Computed values

Nb-site Te in ferroelectric LN (R3c) (25% Te substitution) was studied in DD-RSH-CAM (remark: doubtful: the moment doesn't fit the electron count, so bands are partly filled on this k-mesh), where its calculated largest energy gap near the Fermi level equals 2.987 eV, its calculated energy of the lowest unoccupied state relative to the highest occupied state equals 0.000 eV, its total spin magnetic moment of the cell equals 0.778 μ_B and its maximum local spin moment equals 0.199 μ_B. When undoped LiNbO3 (R3c) is measured, the band gap is 4.19 eV (ultraviolet reflectivity). Bi-site Sb in LaCu2BiO2Se2 (P4mm) (sublattice concentration 1/4) was studied in hybrid DFT (HSE06), where its calculated largest energy gap near the Fermi level equals 1.008 eV and its calculated energy of the lowest unoccupied state relative to the highest occupied state equals 1.008 eV. A two-dimensional structure of AsSeCl was studied in DFT (r2SCAN), where its calculated largest energy gap near the Fermi level equals 1.773 eV and its calculated energy of the lowest unoccupied state relative to the highest occupied state equals 1.773 eV. Within DD-r2SCANH, a neutral N-on-P antisite defect (site 2 of 5) in Ga5AlNP5 (Pm) (simulation box of 24 atoms) is found to have a calculated largest energy gap near the Fermi level of 1.023 eV and a calculated energy of the lowest unoccupied state relative to the highest occupied state of 1.023 eV. A two-dimensional structure of InSiTe3 was studied in sX-LDA, where its calculated largest energy gap near the Fermi level equals 1.201 eV and its calculated energy of the lowest unoccupied state relative to the highest occupied state equals 1.201 eV. FrMnSb (P4/nmm) was studied in HISS, where its calculated largest energy gap near the Fermi level equals 1.458 eV, its calculated energy of the lowest unoccupied state relative to the highest occupied state equals 1.458 eV and its maximum local spin moment equals 4.702 μ_B. A neutral N vacancy (site 6 of 8) in ScInAl6N8 (P3m1) (64-atom cell) was studied in hybrid DFT (HSE06), where its calculated largest energy gap near the Fermi level equals 2.074 eV and its calculated energy of the lowest unoccupied state relative to the highest occupied state equals 0.000 eV. Within hybrid DFT (HSE06), a neutral P-on-N antisite defect (next to 3 Al and 1 Ga) in GaAl6N3P4 (R3m) (simulation box of 42 atoms) is found to have a calculated largest energy gap near the Fermi level of 0.423 eV and a calculated energy of the lowest unoccupied state relative to the highest occupied state of 0.423 eV. Within HISS, a sheet of CuB2C8N8 is found to have a calculated largest energy gap near the Fermi level of 5.805 eV, a calculated energy of the lowest unoccupied state relative to the highest occupied state of 5.805 eV and a maximum local spin moment of 0.834 μ_B. A neutral missing O atom (site 1 of 4) in UCu2P2O10 (C2/m) (simulation box of 30 atoms) was studied in HISS (remark: doubtful), where its calculated largest energy gap near the Fermi level equals 1.811 eV. Mg2GeSi2O8 (C2/m) was studied in hybrid DFT (HSE06), where its calculated largest energy gap near the Fermi level equals 5.323 eV and its calculated energy of the lowest unoccupied state relative to the highest occupied state equals 5.323 eV. Within hybrid DFT (HSE06), O-site P in a sheet of HPbOI (16.7% P substitution) (remark: doubtful) is found to have a calculated largest energy gap near the Fermi level of 1.487 eV and a total spin magnetic moment of the cell of 1 μ_B. Within hybrid DFT (HSE06), In2Ga2AlN5 (Cm) is found to have a calculated largest energy gap near the Fermi level of 1.942 eV and a calculated energy of the lowest unoccupied state relative to the highest occupied state of 1.942 eV. Within DFT-LDA, Pb8Se5Te3 (R-3m) is found to have a calculated largest energy gap near the Fermi level of 0.529 eV and a calculated energy of the lowest unoccupied state relative to the highest occupied state of 0.529 eV. Within DD-RSH-CAM, As substituting for N (site 2 of 2) in LiCaGaN2 (P21/c) (1 in 16) is found to have a calculated largest energy gap near the Fermi level of 3.453 eV and a calculated energy of the lowest unoccupied state relative to the highest occupied state of 3.453 eV. Ca-site Sr in ilmenite-type calcium tin oxide (sublattice concentration 1/6) was studied in hybrid DFT (HSE06), where its calculated largest energy gap near the Fermi level equals 4.730 eV and its calculated energy of the lowest unoccupied state relative to the highest occupied state equals 4.730 eV. As measured, undoped CaSnO3 (R-3) has a band gap of 4.4 eV (powder, optical absorption).